C<sub>2</sub>Hf<sub>3</sub>N<sub>3</sub>Zr<sub>2</sub> in R3m, biaxially strained by +0.8% in the (0001) plane | DFT (PBE) | electronic density of states near the Fermi level (within about 0.2 eV) 0.241 states/eV per atom | total energy per atom referenced to zero strain 2.400 meV atom⁻¹ | direction-averaged in-plane stress σ<sub>ip</sub> (positive for tension) 4.043 GPa
rutile ruthenium(IV) oxide | DFT (PBE) | electronic density of states near the Fermi level (within about 0.2 eV) 0.574 states/eV per atom
rock-salt zirconium nitride in Fm-3m | DFT (PBEsol) | electronic density of states near the Fermi level (within about 0.2 eV) 0.329 states/eV per atom | average v<sub>F</sub> 10.30 10⁵ m/s | G<sub>H</sub> 159.6 GPa | E<sub>VRH</sub> 400.0 GPa | C<sub>11</sub> 589.2 GPa | C<sub>12</sub> 110.4 GPa [experiment: shear modulus 157 GPa (cubic rocksalt), Young's modulus 510 GPa (fcc), C11 471 GPa (rock salt), C12 88 GPa (295 K, neutron scattering)]
iron in Fm-3m | DFT (PBE) | electronic density of states near the Fermi level (within about 0.2 eV) 1.551 states/eV per atom | average v<sub>F</sub> 3.876 10⁵ m/s
CuPt-ordered In2AsSb in R3m | PBE+SOC (remark: doubtful) | electronic density of states near the Fermi level (within about 0.2 eV) 0.035 states/eV per atom
BiO<sub>6</sub>Sr<sub>2</sub>Ta in P4/mmm | DFT (PBE) (remark: doubtful) | electronic density of states near the Fermi level (within about 0.2 eV) 0.099 states/eV per atom
B2 CaTl, +1.12% shear, axes [001] and [110] | DFT (PBE) | electronic density of states near the Fermi level (within about 0.2 eV) 0.520 states/eV per atom | average v<sub>F</sub> 8.949 10⁵ m/s | total energy per atom referenced to zero strain 0.342 meV atom⁻¹ | tangential stress 0.322 GPa
NbPtS<sub>4</sub> in P2/m | PBE+D3(BJ) | electronic density of states near the Fermi level (within about 0.2 eV) 0.619 states/eV per atom
Ge<sub>2</sub>PdPt in Pmc2<sub>1</sub> | DFT (PBE) | electronic density of states near the Fermi level (within about 0.2 eV) 0.264 states/eV per atom
Ni<sub>2</sub>Pt in Immm, uniaxially strained by -2% along [100] | DFT (PBEsol) | electronic density of states near the Fermi level (within about 0.2 eV) 1.502 states/eV per atom | average v<sub>F</sub> 2.732 10⁵ m/s | spin polarisation near the Fermi level -68.15 % | maximum site-projected spin moment 0.707 μB | total energy per atom referenced to zero strain 5.092 meV atom⁻¹ | uniaxial stress (tension positive) -6.867 GPa
Heusler AlFe<sub>2</sub>Mn | DFT-LDA (remark: not the ground state; doubtful) | electronic density of states near the Fermi level (within about 0.2 eV) 0.633 states/eV per atom | spin polarisation near the Fermi level 86.61 %
N<sub>4</sub>TaV<sub>3</sub> in R-3m, P = 1.5 GPa | optB88-vdW | electronic density of states near the Fermi level (within about 0.2 eV) 0.777 states/eV per atom
Ni<sub>2</sub>PdSi<sub>4</sub>Ti in Pm | DFT (r2SCAN) | electronic density of states near the Fermi level (within about 0.2 eV) 0.533 states/eV per atom
Co<sub>4</sub>GeMn<sub>2</sub>Sb in R-3m, -3% biaxial strain parallel to (0001), zero out-of-plane strain | DFT (PBEsol) | electronic density of states near the Fermi level (within about 0.2 eV) 0.657 states/eV per atom | spin polarisation near the Fermi level -26.37 % | maximum site-projected spin moment 2.958 μB
NiAs-type nickel(II) telluride in P6<sub>3</sub>/mmc | DFT (PBEsol) | electronic density of states near the Fermi level (within about 0.2 eV) 0.599 states/eV per atom | average v<sub>F</sub> 4.936 10⁵ m/s
ordered Sn<sub>0.25</sub>Ge<sub>0.625</sub>Si<sub>0.125</sub> in R3m | SCAN | electronic density of states near the Fermi level (within about 0.2 eV) 0.132 states/eV per atom
Pt<sub>3</sub>S<sub>2</sub>Se<sub>4</sub> in P-3m1, uniaxially strained by +1.5% along [11-20] | optB88-vdW (remark: doubtful) | electronic density of states near the Fermi level (within about 0.2 eV) 0.167 states/eV per atom
AgBiEu in P6<sub>3</sub>/mmc, biaxially strained by +2% in the (0001) plane | DFT (PBE) (remark: doubtful) | electronic density of states near the Fermi level (within about 0.2 eV) 0.172 states/eV per atom | spin polarisation near the Fermi level 41.07 %
NbSSe, 2D slab | DFT (PBE) | electronic density of states near the Fermi level (within about 0.2 eV) 0.932 states/eV per atom | average two-dimensional elastic modulus E<sub>2D</sub> 85.41 N/m
Ag2Cu2Al3 in I4mm, -0.5% biaxial strain in the (001) plane | DFT (PBEsol) | electronic density of states near the Fermi level (within about 0.2 eV) 0.205 states/eV per atom | total energy per atom referenced to zero strain 0.232 meV atom⁻¹ | direction-averaged in-plane stress σ<sub>ip</sub> (positive for tension) -0.473 GPa
Co<sub>2</sub>Fe<sub>2</sub>Mn in Fmmm, biaxially strained by +0.75% in the (001) plane | DFT (PBEsol) | electronic density of states near the Fermi level (within about 0.2 eV) 1.248 states/eV per atom | spin polarisation near the Fermi level 5.19 % | maximum site-projected spin moment 2.385 μB | direction-averaged in-plane stress σ<sub>ip</sub> (positive for tension) 2.670 GPa
Mo3Ga in Pm-3n, on the lattice of V3Ga | DFT (PBEsol) | electronic density of states near the Fermi level (within about 0.2 eV) 0.387 states/eV per atom
Ni<sub>3</sub>Sb in Pm-3m | DFT-LDA | electronic density of states near the Fermi level (within about 0.2 eV) 0.929 states/eV per atom | average v<sub>F</sub> 2.530 10⁵ m/s
NaPd<sub>3</sub> in I4/mmm, biaxially strained by +1% in the (001) plane | DFT (PBEsol) | electronic density of states near the Fermi level (within about 0.2 eV) 1.204 states/eV per atom | average v<sub>F</sub> 1.992 10⁵ m/s | total energy per atom referenced to zero strain 1.258 meV atom⁻¹ | direction-averaged in-plane stress σ<sub>ip</sub> (positive for tension) 1.083 GPa
Zr2CS MAX phase in P63/mmc, -1.2% biaxial strain in the (11-20) plane | DFT (PBEsol) | electronic density of states near the Fermi level (within about 0.2 eV) 0.196 states/eV per atom | total energy per atom referenced to zero strain 5.197 meV atom⁻¹ | direction-averaged in-plane stress σ<sub>ip</sub> (positive for tension) -4.525 GPa
CN<sub>4</sub>Ti<sub>5</sub> in I4/m, biaxially strained by +0.8% in the (001) plane | DFT (r2SCAN) | electronic density of states near the Fermi level (within about 0.2 eV) 0.389 states/eV per atom | total energy per atom referenced to zero strain 2.077 meV atom⁻¹ | direction-averaged in-plane stress σ<sub>ip</sub> (positive for tension) 4.697 GPa
lutetium in P6<sub>3</sub>/mmc | RPBE | electronic density of states near the Fermi level (within about 0.2 eV) 1.833 states/eV per atom | average v<sub>F</sub> 2.725 10⁵ m/s
Cu in Im-3m | DFT (PBE) | electronic density of states near the Fermi level (within about 0.2 eV) 0.310 states/eV per atom | average v<sub>F</sub> 10.84 10⁵ m/s
LiAgH2 in I41/amd | DFT-LDA | electronic density of states near the Fermi level (within about 0.2 eV) 0.043 states/eV per atom
BC<sub>2</sub>Hf<sub>3</sub> in I4/mmm | rSCAN | electronic density of states near the Fermi level (within about 0.2 eV) 0.256 states/eV per atom
rutile VO2 in P42/mnm, +1% biaxial strain in the (001) plane | SCAN (remark: doubtful) | electronic density of states near the Fermi level (within about 0.2 eV) 0.829 states/eV per atom
CoMnPt<sub>6</sub> in P4/mmm | DFT (r2SCAN) | electronic density of states near the Fermi level (within about 0.2 eV) 0.721 states/eV per atom | spin polarisation near the Fermi level 1.48 % | maximum site-projected spin moment 4.091 μB